With r2SCAN, we obtain for Ba₂FeB₂O₆ (P2₁/c) a net magnetic moment of 0.36 μB/atom. With WC, we obtain for CoAg2Al3 (P3m1) (spins ferromagnetic) a net magnetic moment of 0.16 μB/atom. With rev-vdW-DF2, we obtain for intermetallic Ti₂Rh₅Co₂Al₅ (P4mm) a net magnetic moment of 0.02 μB/atom. With LDA+U, we obtain for lanthanum manganese oxide (La₂Mn₂O₇) (Fd3̄m) a net magnetic moment of 0.55 μB/atom. Experimentally, SrRuO3 (Pnma) has a saturation moment per atom of 0.32 μB. With HSEsol, we obtain for cubic perovskite SrRuO₃ a net magnetic moment of 0.43 μB/atom. Calculations on rubidium nickel oxide (Rb₆NiO₄) (P6₃mc) with r2SCAN yield a net magnetic moment of 0.18 μB/atom. With PBEsol, we obtain for Sr3MgCoO6 (R-3c) (spins ferromagnetic) a net magnetic moment of 0.09 μB/atom. Calculations on Fe2Co3MnNi2 (Pmmm) with rVV10 yield a net magnetic moment of 1.68 μB/atom. With PBE, we obtain for intermetallic Sm₂YCdZn₄ (R3̄m) (-3% [0001] uniaxial strain) a net magnetic moment of 1.50 μB/atom. Calculations on scandium iron carbide (Sc₃FeC₄) (Immm) with r²SCAN+rVV10 yield a net magnetic moment of 0.11 μB/atom. With LDA, we obtain for TiCoCl6 (R3) a net magnetic moment of 0.38 μB/atom. With r2SCAN, we obtain for rubidium cadmium cobalt fluoride (RbCdCoF₅) (Imma) a net magnetic moment of 0.00 μB/atom. Experimentally, Fe0.25Pt0.75 (alloy, Fm-3m) has a saturation moment per atom of 0.94 μB (4.2 K, magnetization). With PBEsol, we obtain for intermetallic Pt₃Fe (C2/m) a net magnetic moment of 0.94 μB/atom. Calculations on intermetallic Fe₂RhPd (P4/mmm) with PBE (remark: not the ground state) yield a net magnetic moment of 1.69 μB/atom. Calculations on CrVCN (Cm) with PBEsol (remark: not the ground state) yield a net magnetic moment of 0.00 μB/atom. Calculations on sodium zinc vanadium fluoride (NaZnVF₆) (P4₂nm) with PBE+U yield a net magnetic moment of 0.22 μB/atom. Calculations on intermetallic Fe₂CoNi (Pmmm) (under biaxial strain of +2% in the (001) plane, other dimensions fixed) with LDA (remark: doubtful) yield a net magnetic moment of 1.31 μB/atom. Calculations on intermetallic Mn₂CoPt (P4/mmm) with WC yield a net magnetic moment of 2.25 μB/atom. Calculations on CrNbS2Se2 (P2/m) (-1.2% uniaxial strain along [010]) with rev-vdW-DF2 yield a net magnetic moment of 0.40 μB/atom. Calculations on a sheet of ordered CrI₀.₅Br₂.₅ with PBE yield a net magnetic moment of 0.75 μB/atom. Experimentally, unstrained Fe3Si (D0_3, Fm-3m) has a saturation moment per atom of 1.15 μB (polycrystal, 300 K, MPMS magnetometry). Calculations on iron silicide (Fe₃Si) (Pm3̄n) (keeping the V₃Si lattice) with PW91 yield a net magnetic moment of 1.76 μB/atom. With PBEsol, we obtain for intermetallic MnFePtPd (Pmmm) (external pressure of 5 GPa) a net magnetic moment of 0.00 μB/atom. With PBE, we obtain for intermetallic Fe₂Co₃Ni₃ (P4̄m2) a net magnetic moment of 1.51 μB/atom. Calculations on titanium tantalum oxide (Ti₃TaO₈) (P2/m) with HSE06 yield a net magnetic moment of 0.08 μB/atom. Calculations on lanthanum iron platinum germanide (LaFePtGe₂) (I4̄m2) (ε_biax = +3% in the (001) plane) with PBEsol yield a net magnetic moment of 0.49 μB/atom. Calculations on perovskite GdScO₃ with MS2 yield a net magnetic moment of 1.40 μB/atom. Calculations on cerium cobalt aluminum arsenide (Ce₂Co₂AlAs) (P4mm) with r2SCAN yield a net magnetic moment of 0.41 μB/atom. In the lab, unstrained Co (fcc, Fm-3m) shows a saturation moment per atom of 1.7 μB (approximate value). Calculations on fcc Co (+1.5% axial strain along [111] at fixed cross-section) with PBE yield a net magnetic moment of 1.67 μB/atom. With rSCAN, we obtain for Fe₃SeO₆ (R3) a net magnetic moment of 0.44 μB/atom. Calculations on MnPO₃ (C2/m) with r2SCAN yield a net magnetic moment of 0.00 μB/atom. With PBE, we obtain for lanthanum manganese oxide (LaMnO₃) (Pm3̄m) a net magnetic moment of 0.73 μB/atom. Calculations on FePt2Ni (P4/mmm) with revPBE yield a net magnetic moment of 1.20 μB/atom.